Simulation summary

When YHf5N6 (C2/m) is calculated with PBEsol, the elastic Debye temperature is 530.9 K.
We ran PBEsol on the (111) surface of CoCu2 (Fm-3m) (6.3 Å film) and found that its density of states within about 0.2 eV of the Fermi level is 1.928 states/eV per atom, its spin polarisation near the Fermi level is -80.42 % and its largest spin moment on one atom is 1.677 μB.
When the Ti4MnRh3 (110) surface (P4/mmm) (8.4 Å film) is calculated with r2SCAN+rVV10, the density of states within about 0.2 eV of the Fermi level is 0.751 states/eV per atom.
When the point defect Sb_{Te} in ordered PbSe0.5Te0.5 (Pmmn) (1 in 8) is calculated with HSE06, the computed widest gap near the Fermi level is 0.293 eV and the computed gap between filled and empty levels is 0.000 eV. Measurements on undoped PbSe0.5Te0.5 (alloy, Fm-3m) find a band gap of 0.3 eV (300 K, optical gap).
When the MgAg3In3 (0001) surface (R-3) (11.1 Å film) is calculated with PBEsol, the computed band gap is 0.0 eV.
We ran PBEsol on tin ditelluride (SnTe2) (Pa-3) (remark: doubtful) and found that its density of states within about 0.4 eV of the Fermi level is 0.569 states/eV per atom.
When the Ti6GaN (11-20) surface (R-3) (11.5 Å film) is calculated with LDA, the density of states within about 0.2 eV of the Fermi level is 1.263 states/eV per atom.
We ran mBEEF on ordered Cd0.25Hg0.75Se0.5S0.5 (Cmm2) and found that its volume is 28 Å³ per atom.
When the ordered ZrSb0.5P0.5 (11-20) surface (P63/mmc) (3.8 Å film) is calculated with SevenNet-l3i5 (machine-learned potential) (remark: doubtful), the surface energy is 1.3 J/m².
We ran r2SCAN on the point defect Si_{Pt} (site 3 of 3) in Pt3Al (P4/mbm) (1 in 24) and found that its lattice constant a is 5.477 Å, its lattice constant c is 7.844 Å and its change in volume per atom is -0.281 %.
We ran r2SCAN on the Ta8Pt (001) surface (Fmmm) (6.8 Å film) and found that its mean distance to the nearest neighbour is 2.763 Å, its distance between the film's outermost nuclei is 4.510 Å and its shortest distance between two atoms is 2.756 Å.
When the point defect Sb_{Sr}[0] (site 1 of 2) in Sr8BiSb5 (I-4) (28-atom cell, from the pure elements) is calculated with r2SCAN, the formation energy is 2.0 eV.
We ran r2SCAN on the Ba9Ga4 (001) surface (I4/m) (8.4 Å film) and found that its surface energy is 0.4 J/m².
When the Fr2Ni3Te4 (110) surface (Fmmm) (8.6 Å film) is calculated with PBEsol, the surface energy is 0.6 J/m².
We ran MACE-MPA-0 (machine-learned potential) on BaTaSe3 (P63/mmc) and found that its formation energy is -1.3 eV per atom.
We ran HSE06 on the point defect Ga_{Si} (site 5 of 6) in ordered Sn0.5Si3Ge2.5C (R3m) (1 in 18) and found that its substitution energy is 0.4 eV.